| crystal | space group | system | experimental value | functional | remark | result |
|---|---|---|---|---|---|---|
| Mo2S3Se | - | freestanding sheet, in the Sn2S3Se lattice | - | DFT (PBEsol) | doubtful | density of states within about 0.2 eV of the Fermi level 0.497 states/eV per atom |
| AlGeY | Cmcm | - | volume = 20.31 Å³/atom (diffraction) | MACE-MPA-0 (machine-learned potential) | - | volume 20.4 Å³ per atom |
| Pb4AlGa3Si4H4 | P3m1 | - | - | hybrid DFT (HSE06) | - | computed band gap 0.00 eV |
| cadmium telluride | - | +1% biaxial strain in (110), no Poisson relaxation | unstrained CdTe (F-43m): band gap = 1.44 eV (298 K) | GW (G0W0 from PBE) | - | computed band gap 1.35 eV |
| InAlPAs | P3m1 | +1% biaxial strain in the (0001) plane | - | DFT (PBEsol) | - | volume 24.5 Å³ per atom |
| ReS2Se2Sn | P3m1 | - | - | PBE+D3(BJ) | - | volume 20.9 Å³ per atom |
| Ga2LaRh3 | P6/mmm | +2% biaxial strain parallel to (0001) | - | DFT (PBEsol) | - | volume 17.5 Å³ per atom |
| Bi5SbSe6 | P3m1 | - | - | SevenNet-0+D3(BJ) (machine-learned potential) | - | formation energy -0.33 eV per atom |